Calculated properties

DFT (LDA) predicts that the (001) surface of KCN in Pmmn (5.3 Å film) has an ionization potential (IP) of 6.23 eV. In experiments on LaVO4 (P21/c), the optical gap is 3.4 eV (roughly, from a Tauc plot that assumes an indirect gap, at room temperature, by diffuse reflectance, on a polycrystal). DFT (PBEsol) gives S_O (site 2 of 4) in lanthanum vanadate in P21/c (1 in every 16 substituted) a calculated maximum gap around the Fermi energy of 2.720 eV and a calculated energy gap between occupied and unoccupied states of 2.720 eV. Measurements on InS (Pnnm) find a band gap of 2.07 eV (β, orthorhombic, indirect). hybrid DFT (HSE06) predicts that indium monosulfide in Pnnm has a calculated maximum gap around the Fermi energy of 2.183 eV and a calculated energy gap between occupied and unoccupied states of 2.183 eV. vdW-DF-cx+SOC predicts that a CsCo2S2(100) slab in I4/mmm (3.7 Å thick) (remark: doubtful: it includes the strain energy of another functional's geometry) has a surface energy of 0.79 J m⁻².